Calculated properties

Cs₂RbBAs₂ (No. 15) | r2SCAN + spin-orbit coupling | r2SCAN band gap with spin-orbit coupling 1.78 eV
Y4N2Te3 (Pnna) | r2SCAN + spin-orbit coupling | r2SCAN band gap with spin-orbit coupling 1.77 eV
NaLi₂YBi₂ (No. 164) | r2SCAN + spin-orbit coupling | r2SCAN band gap with spin-orbit coupling 0.00 eV
Mg₂PBr (No. 166) | r2SCAN + spin-orbit coupling | r2SCAN band gap with spin-orbit coupling 1.62 eV
NaCaHgBi (No. 216) | r2SCAN + spin-orbit coupling | r2SCAN band gap with spin-orbit coupling 0.09 eV
Ca₂GeSe₄ (No. 4) | r2SCAN + spin-orbit coupling | r2SCAN band gap with spin-orbit coupling 1.81 eV
C₈H₁₃NO₂ (No. 4) | r2SCAN + spin-orbit coupling | r2SCAN band gap with spin-orbit coupling 3.81 eV
Li2TaSbO6 (R3) | r2SCAN + spin-orbit coupling | r2SCAN band gap with spin-orbit coupling 3.84 eV
CsAg₇S₄ (No. 85) | r2SCAN + spin-orbit coupling | r2SCAN band gap with spin-orbit coupling 0.81 eV
CsCaInS₃ (No. 63) | r2SCAN + spin-orbit coupling | r2SCAN band gap with spin-orbit coupling 2.48 eV
TlGeCl₂F (No. 11) | r2SCAN + spin-orbit coupling | r2SCAN band gap with spin-orbit coupling 3.38 eV
C₄H₄N₄O₂Zn (No. 14) | r2SCAN + spin-orbit coupling | r2SCAN band gap with spin-orbit coupling 5.28 eV
BaZn2P2 (Pnma) | r2SCAN + spin-orbit coupling | r2SCAN band gap with spin-orbit coupling 0.61 eV
BaSi₆N₈ (No. 44) | r2SCAN + spin-orbit coupling | r2SCAN band gap with spin-orbit coupling 3.78 eV
CaSc₂S₄ (No. 227) | r2SCAN + spin-orbit coupling | r2SCAN band gap with spin-orbit coupling 2.30 eV
Hf2ZrNi4Bi2Sb2 (I-42m) | r2SCAN + spin-orbit coupling | r2SCAN band gap with spin-orbit coupling 0.58 eV
PdSeO3 (P21/m) | r2SCAN + spin-orbit coupling | r2SCAN band gap with spin-orbit coupling 1.34 eV [measured: PdSeO3 (P21/m): optical gap = 2.71 eV (nanostructure, 2 layers, UV-vis absorption)]
FrRbCu₂Te₂ (No. 8) | r2SCAN + spin-orbit coupling | r2SCAN band gap with spin-orbit coupling 0.79 eV
KTl(BH₄)₂ (No. 166) | r2SCAN + spin-orbit coupling | r2SCAN band gap with spin-orbit coupling 4.48 eV
LiH₂SI (No. 51) | r2SCAN + spin-orbit coupling | r2SCAN band gap with spin-orbit coupling 3.85 eV
LiYO₂ (No. 62) | r2SCAN + spin-orbit coupling | r2SCAN band gap with spin-orbit coupling 5.31 eV
CaAs₂O₆ (No. 15) | r2SCAN + spin-orbit coupling | r2SCAN band gap with spin-orbit coupling 3.71 eV
Hg3(AsO4)2 (P21/c) | r2SCAN + spin-orbit coupling | r2SCAN band gap with spin-orbit coupling 1.58 eV
K2NaScF6 (I4/m) | r2SCAN + spin-orbit coupling | r2SCAN band gap with spin-orbit coupling 7.90 eV